DFT results

Ga2AlN3 (P63mc); HSE06@PBE; calculated E$_{g}$: 3.84 eV; vs expt.: Ga2AlN3 (alloy, P63mc): band gap 4.09 eV (film, photoluminescence peak)
GeSi$_{2}$O$_{6}$ (C2), (001) plane strained biaxially by +1%; PBEsol; calculated E$_{g}$: 4.65 eV